Simulation summary

With HSE06@PBE, we obtain for Mg5ZnSe6 (C2/m) a calculated band gap of 1.86 eV.

With HSEsol, we obtain for a sheet of Pb3GeSSe2Te (+1.5% uniaxial strain along a shortest lattice vector, other dimensions held) a calculated band gap of 1.50 eV.

Calculations on orthorhombic Nb-Mo compound NbMo2 (Fmmm, orthorhombic) (keeping the WMo2 lattice) with DFT (PBE) yield a calculated band gap of 0.00 eV.

Calculations on a 2D sheet of cadmium chloride CdCl2 with hybrid DFT (HSE06) yield a calculated band gap of 5.53 eV.

Calculations on monoclinic barium sulfide BaS2 (C2/c, monoclinic) with WC yield a calculated band gap of 1.24 eV. Measurements on BaS2 (C2/c) find a band gap of 2.72 eV (nanostructure, diffuse reflectance).

Calculations on hexagonal cadmium sulfide CdS (P6_3mc, hexagonal) with hybrid DFT (HSE06) yield a calculated band gap of 2.24 eV. When CdS (sphalerite, F-43m) is measured, the band gap is 2.42 eV (298 K).

With LAK, we obtain for Zn4Se3S (Pm-3m) a calculated band gap of 0.00 eV.

With hybrid DFT (HSE06), we obtain for a 2D sheet of ordered InSe0.5S0.5 a calculated band gap of 2.72 eV.